| Crystal | Space group | System | Theory | Remark | Result | measured |
|---|---|---|---|---|---|---|
| TiW | Pm-3m | - | DFT-PBEsol | - | density of states N(E) averaged over approximately EF ± 0.4 eV 1.471 states/eV per atom | - |
| tetragonal MnRb2Cl4 | I4/mmm | - | DFT-PBEsol | not the ground state | mean atomic volume 28 A^3/atom | volume = 29.40 Å³/atom (diffraction) |
| tetragonal ZnNi2Fe2Ta | P-4m2 | 2 + 2 superlattice | MACE-MPA-0 (machine-learned potential) | - | G_Hill 79.73 GPa; VRH Young's modulus 208.2 GPa; Poisson's ratio νH in the Hill approximation 0.306; longitudinal wave speed cL in a polycrystal 5.229 km s⁻¹; transverse wave speed cT in a polycrystalline solid 2.766 km s⁻¹; Debye characteristic temperature from elastic data 395.3 K | - |
| monoclinic SnMg2SiN4 | Pm | 2 + 2 superlattice | hybrid DFT (HSE06) | - | theoretical density 4.275 g/cc; mean nearest-neighbour distance 1.903 Å; cell length a 5.777 Å; unit-cell edge length b 3.193 Å; length of lattice vector c 10.73 Å; conventional-cell β 99.17 deg | - |
| monoclinic InAgSeS | Pm | 1 + 1 superlattice | DFT (r2SCAN) | - | theoretical density 5.234 g/cc; mean nearest-neighbour distance 2.503 Å; cell length a 7.247 Å; unit-cell edge length b 4.238 Å; length of lattice vector c 7.326 Å; conventional-cell β 109.8 deg | - |
| monoclinic InKSb | C2/m | - | DFT (r2SCAN) | - | calculated electronic band gap 0.4 eV | - |
| SnAt2 | - | sheet, two layers, parallel, At over At | r²SCAN+rVV10 | - | bilayer E_bind per unit area 0.131 J m⁻² | - |
| orthorhombic GaAlIn2Zr4 | Cmmm | 2 + 2 superlattice | DFT-PBEsol | doubtful: the k-mesh, or the interpolation on it, may be too coarse | density of states N(E) averaged over approximately EF ± 0.4 eV 0.673 states/eV per atom | - |
| cubic Ta3Te | Pm-3n | - | hybrid DFT (HSE06) | - | density of states N(E) averaged over approximately EF ± 0.4 eV 0.406 states/eV per atom | - |
| tetragonal HfZr2GeO8 | I-4 | 1 + 1 superlattice | DFT-PBEsol | - | mean atomic volume 11 A^3/atom | - |
| chalcopyrite MgSiAs2 | - | - | hybrid DFT (HSE06) | - | electron effective mass 0.33 m_e | - |
| Zr2C | P-3m1 | - | PET-OMat-S (machine-learned potential) | - | formation enthalpy -0.6 eV atom⁻¹ | - |
| cubic inverse perovskite Ca3GeO | - | - | r²SCAN+rVV10 | doubtful: it includes the strain energy of another functional's geometry | formation enthalpy -1.8 eV atom⁻¹ | - |
| orthorhombic RhIrMoTa | Pmmm | - | DFT (LDA) | doubtful: it includes the strain energy of another functional's geometry | formation enthalpy -0.4 eV atom⁻¹ | - |
| orthorhombic Ni3V | Pmmn | - | PET-OMat-S (machine-learned potential) | - | compression modulus 204 GPa | - |
| Zr4RhCu | Cmmm | - | DFT (LDA) | - | calculated electronic band gap 0.0 eV | - |